DFT results

| crystal | space group | case | method | calculated band gap [eV] | observed |
|---|---|---|---|---|---|
| Na3AgO2 | Ibam | - | HISS+SOC | 2.89 | - |
| P1 Pt1 Y2 | Amm2, no. 38 | fixed Ca2PtP cell | SCAN | 0.00 | - |
| As1 Ga4 P1 Sb2 | Amm2, no. 38 | - | DFT-r2SCAN | 0.36 | - |
| LiO | P42/mnm | +1.6% uniaxial strain along [100], other dimensions held | DFT-HSE06 | 5.51 | unstrained LiO (P63/mmc): optical gap 3.0 eV (powder, 295 K, UV/Vis diffuse reflectance) |
| ZrTaGa | Imma | - | rMS-RPBEl | 0.00 | - |
| Al3GaP2As2 | Amm2 | +0.8% uniaxial strain along [100] | DFT-HSE06 | 1.95 | - |
| B1 Mo2 Sn1 | P63/mmc, no. 194 | - | DFT-HSE06 | 0.00 | - |
| Cu2 S4 Si1 Sr1 | I-42m, no. 121 | (001)-plane biaxial strain: +3.6% | DFT-HSE06 | 2.11 | unstrained Cu2 S4 Si1 Sr1 (trigonal): band gap 3.04 eV |
| L12 Pt3Ag | Pm-3m | - | HISS | 0.00 | - |
| Ca2 Mo1 O5 | C2, no. 5 | 6 GPa | DFT-HSE06 | 4.50 | - |
| Br3 Cs1 Pb1 | Cmcm, no. 63 | (010)-plane biaxial strain: +1.2% | HISS+SOC | 2.92 | - |
| K3ScNb2O8 | P-3m1 | - | r2SCAN+D3(BJ)-ATM | 4.45 | - |